Simulation summary

| Formula | Space group | Case | Method | Remark | Volume per atom [Å³ per atom] | experimental value |
|---|---|---|---|---|---|---|
| Au₂CuIn | P4/mmm, No. 123 | +2% biaxial strain in the (001) plane | PBE | - | 17.7 | - |
| YScInN3 | I4mm | -2% biaxial strain in the (100) plane | PBEsol | - | 12.5 | - |
| LaBiCr2O6 | R3 | at 5 GPa | PBE | - | 11.6 | - |
| Si₈C₇Ge | Pm, No. 6 | -0.5% biaxial strain in the (001) plane | PBE | - | 11.5 | - |
| GaI₃O₉ | P6₃, No. 173 | - | LDA | doubtful: it relaxed to a cell whose proportions differ from the given one's by over 8% | 13.4 | volume 14.56 Å³/atom (290 K, diffraction) |
| Cu₃GaN | Pm3̄m, No. 221 | at 10 GPa | PET-OMAD-S (machine-learned potential) | - | 11.3 | - |
| Ba₃Ti₂ZrO₉ | Cmmm, No. 65 | - | PBE | - | 13.7 | - |
| B₂PN | P4̄m2, No. 115 | - | r²SCAN | - | 8.7 | - |
| CuGaSSe | P3m1, No. 156 | +1% biaxial strain in the (11-20) plane | PBE | - | 21.7 | - |
| hexagonal lanthanum(III) bromide | - | - | PBE | - | 32.3 | volume 30.98 Å³/atom (diffraction) |
| ordered ZrSi₁.₅Ge₂.₅ | R3m, No. 160 | - | PBE | - | 24.5 | - |
| Mn₃ZnF₈ | P4̄2m, No. 111 | -2.4% uniaxial strain along [001] | SevenNet-0 (machine-learned potential) | - | 12.1 | - |
| TlGaSeTe | Pm | - | PBEsol | - | 27.5 | - |
| Hf₃Ni₂Si₃ | Cmcm, No. 63 | +1.6% biaxial strain in the (010) plane | PBEsol | - | 15.1 | unstrained Hf3Ni2Si3 (Cmcm): volume 15.35 Å³/atom (diffraction) |
| TaMoCo₆ | P4/mmm, No. 123 | at 10 GPa | EAM (force field) | - | 11.7 | - |
| Ga₄PAsSb₂ | Pm, No. 6 | - | PBE+D3 | - | 25.9 | - |
| ordered NbAs₀.₅P₀.₅ | Cm, No. 8 | -3% uniaxial strain along [100] | PET-MAD-S 1.6 (machine-learned potential) | - | 16.5 | - |
| Ni₂AsCl | P4mm, No. 99 | - | rev-vdW-DF2 | - | 17.0 | - |
| alpha-PbO2-type titania | - | -0.5% uniaxial strain along [001] | LDA | - | 9.9 | unstrained TiO2 (P42/mnm): volume 10.41 Å³/atom (diffraction) |
| Hf₂Nb₂TaC₅ | R3m, No. 160 | - | PBEsol | - | 11.4 | - |
| Cd₃PAs | P6̄m2, No. 187 | - | PBEsol | - | 25.1 | - |
| ordered WS₀.₂₅Se₁.₇₅ | P3m1, No. 156 | -1% biaxial strain in the (0001) plane | PBE+D3(BJ) | - | 19.2 | - |
| Ni₃Al₄ | R3̄m, No. 166 | - | MEAM (force field) | - | 13.6 | - |
| CaAl2HfO6 | R32 | - | MACE-MPA-0+D3(BJ) (machine-learned potential) | - | 9.9 | - |